DFT results

DFT (r2SCAN) predicts that a nanosheet of MnSn2O2Cl2 has an electron affinity χ of 3.34 eV.

hybrid DFT (HSE06) gives an orthorhombic antiperovskite Sr3SiO(100) slab (7.1 Å film) an electron affinity χ of 1.60 eV.

WC predicts that a lanthanum vanadate(001) slab (space group I4_1/a) (11.9 Å film) has an electron affinity χ of 3.59 eV.

hybrid DFT (HSE06) gives a neutral Se antisite on the S site in a sheet of ZnPSeS2 (30-atom cell) an electron affinity χ of 3.46 eV.

DFT (LDA) gives a CaCu2S2(11-20) slab (space group P-3m1) (3.8 Å film) an electron affinity χ of 3.05 eV.

HISS predicts that a MgCdZnSe3(11-20) slab (space group P3m1) (8.3 Å film) has an electron affinity χ of 3.56 eV.

HSE06+D3 gives a nanosheet of NbSeSI2 (space group P-1) (2 layers) an electron affinity χ of 3.49 eV.

DFT (PBEsol) gives an ordered Cd0.5Zn0.5Te(110) slab (space group Pmc2_1) (7.7 Å film) an electron affinity χ of 3.72 eV.

hybrid DFT (HSE06) gives an ordered Cd0.4Zn0.6S0.4Se0.6(100) slab (space group Imm2) (4.0 Å film) an electron affinity χ of 3.23 eV.

HISS predicts that the (010) facet of pucherite (bismuth vanadate) (11.9 Å film) has an electron affinity χ of 4.34 eV.

vdW-DF predicts that an InGa2P2Sb(010) slab (space group Cm) (4.1 Å film) has an electron affinity χ of 3.42 eV.

DFT (PBEsol) predicts that a neutral Mn-on-Mg antisite in a sheet of Mg2MnCl6 (27-atom cell) has an electron affinity χ of 4.42 eV.

DFT (PBEsol) gives a (100)-oriented film of BeZn2Te3 (about 8 Å thick ({110} on the underlying cubic axes), with S for the outermost Te) an electron affinity χ of 4.08 eV.

rev-vdW-DF2 gives a SrCu2Se2(11-20) slab (space group P-3m1) (4.1 Å film) an electron affinity χ of 2.98 eV.

PBEsol+D3(BJ) predicts that a RbK2I3(100) slab (space group Immm) (10.0 Å film) has an electron affinity χ of 2.03 eV.

r²SCAN+rVV10 predicts that a Mg2Nb2O7(010) slab (space group C2/m) (8.7 Å film) has an electron affinity χ of 3.16 eV.

HSEsol predicts that a nanosheet of ZrTeHI (remark: doubtful) has an electron affinity χ of 2.55 eV.

DFT (LDA) predicts that the (11-20) surface of GeS (space group R3m) (9.4 Å film) has an electron affinity χ of 4.15 eV. As measured, GeS (Pnma) has an electron affinity of 4.11 eV (photoemission ionisation energy minus band gap).

SCAN predicts that an α-lithium iodate(10-10) slab (4.7 Å film) has an electron affinity χ of 1.73 eV.

HSE12s predicts that a nanosheet of Si2Se has an electron affinity χ of 4.62 eV.

HISS+SOC gives the (100) surface of RbKBi2O4 (space group C2) (6.5 Å film) an electron affinity χ of 1.93 eV.

DFT (LDA) predicts that a Cd atom occupying a Zn lattice site in a sheet of ZnPS3 (1 in 6) has an electron affinity χ of 3.93 eV.

MVS predicts that the (11-20) surface of Pb3Sn2Se5 (space group R-3m) (8.5 Å film) has an electron affinity χ of 3.45 eV.

hybrid DFT (HSE06) predicts that a Li2RaGeSe4(100) slab (space group I-42m) (3.5 Å film) has an electron affinity χ of 3.51 eV.